CsCu2I3 (#63) | DFT-PBEsol | cell volume per atom 35 Å3/atom [observed: volume = 34.94 Å³/atom (diffraction)]
ordered W0.5Mo0.5Co3 (#187), under 10 GPa pressure | DFT-PBE | cell volume per atom 11 Å3/atom
β-Sn (I41/amd), -1% biaxial strain in the (001) plane | DFT-PBEsol | cell volume per atom 26 Å3/atom [observed: unstrained Sn (I41/amd): volume = 27.05 Å³/atom (diffraction)]
WSnO4 (#52), (010) biaxial strain, ε = +2.4% | CHGNet 0.3.0 (machine-learned potential) | cell volume per atom 15 Å3/atom [observed: unstrained WSnO4 (Pnna): volume = 13.65 Å³/atom (diffraction)]
ordered Ba0.5Sr0.5ZrO3 (#123), (001) biaxial strain, ε = +1% | DFT-PBEsol | cell volume per atom 15 Å3/atom
AlBAs2 (#12) | rev-vdW-DF2 | cell volume per atom 18 Å3/atom
Mg3Cu3As4 (P-43m) | PET-OMAD-S (machine-learned potential) | cell volume per atom 20 Å3/atom
SrLaMn3O7 (P21) | PBE+U | cell volume per atom 15 Å3/atom
Zn2STe (P3m1) | PBE+D3(BJ) | cell volume per atom 24 Å3/atom
ZrSiC2 (#156) | rev-vdW-DF2 | cell volume per atom 13 Å3/atom
zinc indium telluride (#82), under 3 GPa pressure | PET-OMat-S (machine-learned potential) | cell volume per atom 32 Å3/atom
ZrTi3VN5 (#107) | MACE-MPA-0 (machine-learned potential) | cell volume per atom 10 Å3/atom
ordered Sn0.5Si0.5O2 (#3), under uniaxial strain of -1.5% in the [100] direction | DFT-PBEsol | cell volume per atom 14 Å3/atom
germanium oxide (#155) | DFT-PBE | cell volume per atom 19 Å3/atom [observed: GeO2 (P42/mnm): volume = 9.22 Å³/atom (diffraction)]
MnPdPtNi9 (#99) | DFT-PBEsol | cell volume per atom 11 Å3/atom
ordered AlP0.5As0.5 (#156) | GFN1-xTB (tight binding) | cell volume per atom 21 Å3/atom
In2AlAs3 (Imm2) | DFT-r2SCAN | cell volume per atom 26 Å3/atom
LiIn5Te8 (C2) | DFT-PBEsol | cell volume per atom 34 Å3/atom
ordered In0.2Ga0.6Al0.2P (#160) | PET-MAD-S 1.6 (machine-learned potential) | cell volume per atom 21 Å3/atom
GaAl2 (#164) | PET-OMAD-S (machine-learned potential) | cell volume per atom 17 Å3/atom
Al2Zr2O7 (#12) | DFT-r2SCAN | cell volume per atom 13 Å3/atom
Al5YN6 (#123) | PET-OMAD-S (machine-learned potential) | cell volume per atom 10 Å3/atom
IrAg3N (#221) | DFT-PBEsol | cell volume per atom 14 Å3/atom
MgSiNSb (#156), under uniaxial strain of -1% in the [0001] direction | SevenNet-0+D3(BJ) (machine-learned potential) (remark: doubtful: it relaxed to a cell whose proportions differ from the given one's by over 8%) | cell volume per atom 19 Å3/atom
ordered BaZr0.5Ti0.5O3 (#123), P4/mmm starting geometry | rigid-ion Morse (force field) | cell volume per atom 14 Å3/atom
ordered Sn0.5Ge0.5Se0.5Te0.5 (#25) | DFT-r2SCAN | cell volume per atom 29 Å3/atom
HfZrSi2O8 (I-4m2) | MACE-MPA-0 (machine-learned potential) | cell volume per atom 11 Å3/atom
Zr2Ti4NbN7 (#166), under 6 GPa pressure | PET-MAD-S 1.6 (machine-learned potential) | cell volume per atom 10 Å3/atom
WSSe (#187) | GFN1-xTB (tight binding) | cell volume per atom 18 Å3/atom
MgZn2-type ScFe2, (10-10) biaxial strain, ε = -1% | PET-OMat-S (machine-learned potential) | cell volume per atom 14 Å3/atom [observed: unstrained ScFe2 (Fd-3m): volume = 14.53 Å³/atom (diffraction)]
BaSr2O3 (#164), under uniaxial strain of -1% in the [0001] direction | rigid-ion Morse (force field) | cell volume per atom 18 Å3/atom
ordered Hf0.5Zr0.5WSi2 (#6) | PET-OMat-S (machine-learned potential) | cell volume per atom 16 Å3/atom